First-principles data

Crystal; Space group; Case; measured; Functional; Remark; Result
Ti4NbN5; R-3m; +1.5% uniaxial strain along [11-20], other dimensions held; -; PBE; -; "electronic density of states near the Fermi level (within about 0.2 eV) 0.426 states/eV per atom; strain energy 3.412 meV per atom; uniaxial tensile stress (negative in compression) 7.231 GPa"
B2 nickel beryllide; -; -; -; PW91; -; "electronic density of states near the Fermi level (within about 0.2 eV) 0.480 states/eV per atom; mean Fermi velocity ⟨v_F⟩ 4.152 10⁵ m/s"
Pd2Co2GeSi; P-6m2; -; -; PBEsol; not the ground state; "electronic density of states near the Fermi level (within about 0.2 eV) 0.734 states/eV per atom; degree of spin polarisation around E_F -22.82 %; highest spin moment of any atom 0.519 μ_B"
ZrWSi₄; Amm2, #38; -; -; PBE; -; electronic density of states near the Fermi level (within about 0.2 eV) 0.487 states/eV per atom
Sr₂Co₂O₅; P4/mmm, #123; magnetic ordering: ferromagnetic; SrCoO2.5 (Ima2): ordered moment = 3.12 μB (for Co, give or take 0.13, the larger of two, on the octahedral site, at 10 K, by neutron diffraction, on a powder); r2SCAN; -; "electronic density of states near the Fermi level (within about 0.2 eV) 0.433 states/eV per atom; degree of spin polarisation around E_F -80.83 %; highest spin moment of any atom 2.488 μ_B"
FeCo2NiB2; Fmm2; -; -; PBE; -; "electronic density of states near the Fermi level (within about 0.2 eV) 1.006 states/eV per atom; degree of spin polarisation around E_F -48.36 %; highest spin moment of any atom 1.917 μ_B"
Li₄NiPdAs₄; C2/m, #12; -; -; PBE; -; electronic density of states near the Fermi level (within about 0.2 eV) 0.192 states/eV per atom
PbSnCTe; R3m, #160; -; -; rev-vdW-DF2; -; electronic density of states near the Fermi level (within about 0.2 eV) 0.343 states/eV per atom
MnNiTe₂; P-3m1, #164; -; -; LDA; -; "electronic density of states near the Fermi level (within about 0.2 eV) 0.699 states/eV per atom; mean Fermi velocity ⟨v_F⟩ 3.609 10⁵ m/s; degree of spin polarisation around E_F -10.87 %; highest spin moment of any atom 3.158 μ_B"
IrPtO₄; Cmmm, #65; uniaxial strain ∥ [100]: -2%; -; PBE; -; "electronic density of states near the Fermi level (within about 0.2 eV) 0.680 states/eV per atom; strain energy 5.691 meV per atom; uniaxial tensile stress (negative in compression) -8.104 GPa"
PtCd2Zn; P4/mmm; -2% uniaxial strain along [001]; -; PBEsol; -; "electronic density of states near the Fermi level (within about 0.2 eV) 0.341 states/eV per atom; mean Fermi velocity ⟨v_F⟩ 9.700 10⁵ m/s"
BiSbGa₂Te₆; Pm, #6; -; -; vdW-DF-cx; -; electronic density of states near the Fermi level (within about 0.2 eV) 0.356 states/eV per atom
Nb₂CSb; P6₃/mmc, #194; using the Nb₂CAs cell parameters; -; PBEsol; -; electronic density of states near the Fermi level (within about 0.2 eV) 0.405 states/eV per atom
TbLaTe₆; -; nanosheet, isotropic in-plane strain of +1.6%; -; PBEsol; -; "electronic density of states near the Fermi level (within about 0.2 eV) 0.994 states/eV per atom; degree of spin polarisation around E_F -70.11 %; highest spin moment of any atom 5.874 μ_B; strain energy 6.971 meV per atom; avg. in-plane σ_2D (tension > 0) 2.804 N/m"
KSrNb₂O₆; P4/mmm, #123; -; -; RPBE; -; electronic density of states near the Fermi level (within about 0.2 eV) 0.181 states/eV per atom
Cu₃Mn₃BiSb₂; P3m1, #156; -; -; PBEsol; -; "electronic density of states near the Fermi level (within about 0.2 eV) 0.522 states/eV per atom; degree of spin polarisation around E_F -29.93 %; highest spin moment of any atom 3.921 μ_B"